compound & space group & case & functional & remark & result & observed \\
\hline
ScZrN & P-6m2, #187 & - & LDA (VWN) & - & density of states within about 0.2 eV of the Fermi level 0.380 states/eV per atom & - \\
Pb2Ge3C & Cm & at 6 GPa & HSE06 & - & density of states within about 0.2 eV of the Fermi level 0.055 states/eV per atom & - \\
SnGe$_{2}$Pb$_{5}$ & R3m, #160 & - & HISS & - & calculated band gap 0.0 eV & - \\
Ga$_{3}$Al$_{2}$PAs$_{4}$ & R3m, #160 & -2.4% uniaxial strain along [11-20] & HSE06 & - & volume 22 Å³ per atom & - \\
Sc$_{4}$PdHg & P4/mmm, #123 & - & WC & - & density of states within about 0.2 eV of the Fermi level 1.486 states/eV per atom & - \\
TiNbGe & P-62m, #189 & - & PET-OMAD-S (machine-learned potential) & without LO-TO splitting & highest zone-center phonon 337 cm⁻¹ & - \\
ZrNbGeS6 & P3m1 & - & HSE06 & - & calculated band gap 0.0 eV & - \\
Ta$_{5}$V & Cmmm, #65 & +2.25% biaxial strain in the (010) plane & r2SCAN+SOC & - & density of states within about 0.2 eV of the Fermi level 1.437 states/eV per atom & - \\
Mg$_{2}$PbS$_{3}$ & P-3m1, #164 & - & PBEsol & - & static dielectric constant 28 & - \\
3R-LaCuO$_{2}$ & - & +1% uniaxial strain along [11-20] & r²SCAN & - & volume 18 Å³ per atom & unstrained LaCuO2 (R-3m): volume 18.10 Å³/atom (diffraction) \\
Sc$_{2}$Nb$_{2}$O$_{7}$ & C2/m, #12 & - & LDA & doubtful: it includes the strain energy of another functional's geometry & formation energy -3.3 eV per atom & - \\
Zr$_{2}$InAl & P4/mmm, #123 & +0.5% biaxial strain in the (100) plane & PBEsol & - & lowest optical phonon at the zone centre (negative if imaginary) 100.7 cm⁻¹ & - \\
Bi$_{3}$AsO$_{4}$F$_{4}$ & P1, #1 & - & HSE06+D3(BJ) & - & formation energy -1.7 eV per atom & - \\
silver indium ditelluride (AgInTe$_{2}$) & I-42d, #122 & -1.6% biaxial strain in the (100) plane & evGW0@r2SCAN & - & calculated band gap 0.9 eV & unstrained AgInTe2 (I-42d): band gap 1.0 eV \\
HfZr$_{4}$Ag & P4/mmm, #123 & - & PBEsol & without LO-TO splitting & highest zone-center phonon 185 cm⁻¹ & - \\
Tl3ClBr2 & Immm & - & BEEF-vdW & - & formation energy -1.1 eV per atom & - \\
MnFe2Si & Fm-3m & +1.5% uniaxial strain along [001], other dimensions held & AM05 & - & magnetic moment 0.7 μB per atom & unstrained MnFe2Si (Fm-3m): saturation moment per atom 0.65 μB (magnetization) \\
PdAuAgIn & Pmmm, #47 & - & r²SCAN & - & density of states within about 0.2 eV of the Fermi level 0.374 states/eV per atom; mean Fermi velocity 8.373 10⁵ m/s; Drude plasma energy (mean over directions) 7.048 eV; resistivity times mean free path, ρλ (mean over directions) 9.744 10⁻¹⁶ Ω m² & - \\
Sn$_{3}$GeSi$_{6}$ & R3m, #160 & +3.38% shear strain between [0001] and [11-20] & PBEsol & - & lowest optical phonon at the zone centre (negative if imaginary) 38.43 cm⁻¹ & - \\
Nb3CN2 & Ima2 & - & PBEsol & - & bulk modulus 291 GPa & - \\
LiSi$_{2}$As$_{3}$ & Imm2, #44 & on the lattice of LiSi2P3 & HSE06 & - & calculated band gap 0.4 eV & - \\
TeSe$_{2}$ & Fdd2, #43 & - & PBEsol & - & volume 27 Å³ per atom & - \\
NiAuBi$_{2}$ & P-3m1, #164 & - & PET-OMat-S (machine-learned potential) & - & shear modulus (Hill average) 25.55 GPa; Young's modulus (Hill average) 68.98 GPa; elastic constant C11 109.0 GPa; elastic constant C12 61.15 GPa; elastic constant C13 58.14 GPa; elastic constant C33 117.8 GPa & - \\
Pb2F2ClBr & P4mm & - & PBEsol & - & lowest optical phonon at the zone centre (negative if imaginary) 40.70 cm⁻¹; mean electronic relative permittivity 5.141; long-wavelength refractive index (mean over directions) 2.267 & - \\
La$_{2}$P & I4$_{1}$/amd, #141 & - & GAM & - & density of states within about 0.2 eV of the Fermi level 1.753 states/eV per atom; shear modulus (Hill average) 21.88 GPa; Young's modulus (Hill average) 54.63 GPa; elastic constant C11 97.28 GPa; elastic constant C12 13.59 GPa; elastic constant C13 16.79 GPa & - \\
Cs2Na2CdP2 & R-3m & - & SCAN+rVV10 & - & electron effective mass 0.30 electron masses & - \\
TaNiSi & F-43m, #216 & -1% biaxial strain in the (001) plane & r²SCAN & without LO-TO splitting & highest zone-center phonon 318 cm⁻¹ & - \\
germanium(IV) sulfide (GeS$_{2}$) & P6$_{3}$/mmc, #194 & - & r2SCAN+D3(BJ) & - & density 4.069 g/cm³; mean distance to the nearest neighbour 2.467 Å; lattice constant a 3.380 Å; shortest distance from Ge to another atom 2.467 Å & GeS2 (phase not stated): density 2.94 g/cm³ (287 K) \\
Rb$_{2}$KAlF$_{6}$ & P-3m1, #164 & - & HSE06 & without LO-TO splitting & highest zone-center phonon 584 cm⁻¹ & - \\
SrTiSi$_{2}$O$_{7}$ & Cmcm, #63 & - & HSE06 & - & calculated smallest direct gap 5.828 eV & - \\
Pd2Au2Zn & I4/mmm & - & r²SCAN & - & density of states within about 0.2 eV of the Fermi level 0.249 states/eV per atom & - \\
CaGe & Cmcm, #63 & +3% biaxial strain in the (001) plane & PBEsol & without LO-TO splitting & highest zone-center phonon 215 cm⁻¹ & - \\